Calculated properties

GFN1-xTB (tight binding) predicts that 15R-carborundum [R3m] (under uniaxial strain of -0.5% in the [0001] direction) has a V/N of 11.3 A^3/atom. Experiment gives unstrained SiC (P3m1) a volume of 10.33 Å³/atom (diffraction).
MACE-MPA-0 (machine-learned potential) gives KBe2BO3F2 [R32] a V/N of 12.8 A^3/atom. As measured, KBe2BO3F2 (R32) has a volume of 11.78 Å³/atom (diffraction).
GGA-PBEsol predicts that PdNi [R-3m] (+0.75% equibiaxial strain in (0001)) has a V/N of 12.8 A^3/atom.
r²SCAN predicts that BaSrHf2O6 [P4/mmm] (under uniaxial strain of -0.5% in the [001] direction) has a V/N of 14.1 A^3/atom.
SevenNet-l3i5 (machine-learned potential) predicts that Li2Sn2C3 [R3m] has a V/N of 14.1 A^3/atom.
GFN1-xTB (tight binding) predicts that Ti5NbC3N3 [Cm] (under uniaxial strain of -2.4% in the [100] direction) has a V/N of 8.9 A^3/atom.
MACE-MPA-0+D3(BJ) (machine-learned potential) gives CdZn2S2Se [P3m1] (-2.4% equibiaxial strain in (0001)) a V/N of 21.6 A^3/atom.
PET-OMat-S (machine-learned potential) gives Cs2TlInBr6 [Fm-3m] (at 1.5 GPa) a V/N of 37.9 A^3/atom.
GGA-PBEsol gives YFO [Pm-3m] a V/N of 10.3 A^3/atom. In experiments on YFeO3 (Pnma), the volume is 11.19 Å³/atom (diffraction).
GGA-PBEsol gives Y2MnCoO6 [P-6m2] (+2% equibiaxial strain in (11-20)) (remark: not the ground state) a V/N of 12.2 A^3/atom.
GGA-PBEsol gives sodium hexafluoroarsenate(V) [Fm-3m] a V/N of 17.0 A^3/atom.
optB88-vdW gives LiYF2I2 [R3m] a V/N of 25.9 A^3/atom.
GGA-PBE predicts that monoclinic digallium trisulfide has a V/N of 23.0 A^3/atom. When it is measured, the volume is 21.34 Å³/atom (294 K, diffraction).
PET-OMat-S (machine-learned potential) gives beta′-AgZn [Pm-3m] (-1.5% biaxial strain in the (001) plane) a V/N of 16.1 A^3/atom. Measurements on unstrained AgZn (Pm-3m) find a volume of 15.72 Å³/atom (diffraction).
GGA-PBEsol gives Y2Ni8GaAl [Cmmm] (+0.5% biaxial strain in the (010) plane) a V/N of 13.7 A^3/atom.
GGA-PBEsol gives MnMoN2 [P-6m2] (pressure: 3 GPa) a V/N of 8.9 A^3/atom.
r²SCAN predicts that CdZnO2 [R3m] has a V/N of 13.9 A^3/atom.
PET-OMAD-S (machine-learned potential) predicts that SrGeTeS6 [P312] has a V/N of 24.4 A^3/atom.
r²SCAN predicts that PrN [Fm-3m] has a V/N of 16.1 A^3/atom. Measurements on it find a volume of 17.07 Å³/atom (diffraction).
GGA-PBE predicts that fcc nickel (pressure: 12 GPa) has a V/N of 10.3 A^3/atom. As measured, Ni (Fm-3m) at ambient pressure has a volume of 10.94 Å³/atom (293 K, diffraction).
GGA-PBEsol predicts that ThSbTe [P4/nmm] (+1.5% equibiaxial strain in (001)) has a V/N of 29.4 A^3/atom.
BLYP gives Ag3Zn [Pm-3m] a V/N of 18.3 A^3/atom.
MACE-MPA-0 (machine-learned potential) gives Sr3HfTi2O9 [Cmmm] (+2% equibiaxial strain in (001)) a V/N of 13.3 A^3/atom.
GGA-PBE predicts that RhCu [Pm-3m] (pressure: 12 GPa) has a V/N of 12.4 A^3/atom.
SevenNet-0 (machine-learned potential) gives MgCdAl4O8 [F-43m] a V/N of 10.3 A^3/atom.
r²SCAN predicts that HfZr2TiSi4 [Pm] (-3% biaxial strain in the (001) plane) has a V/N of 16.0 A^3/atom.
PET-OMat-S (machine-learned potential) gives KNbF3 [Pm-3m] (pressure: 12 GPa) a V/N of 15.2 A^3/atom.
MACE-MPA-0+D3(BJ) (machine-learned potential) predicts that InAl5P6 [P3m1] has a V/N of 21.1 A^3/atom.
PET-MAD-S 1.6 (machine-learned potential) predicts that AuAgBr2 [R3m] has a V/N of 29.9 A^3/atom.
PBEsol+U gives zinc-blende ZnO a V/N of 10.7 A^3/atom. When ZnO (P63mc) is measured, the volume is 11.80 Å³/atom (diffraction).
GGA-PBEsol gives CoGe2 [Cmce] a V/N of 14.0 A^3/atom.
vdW-DF-cx gives In2B3N5 [Fmm2] (at 0.5 GPa) a V/N of 11.2 A^3/atom.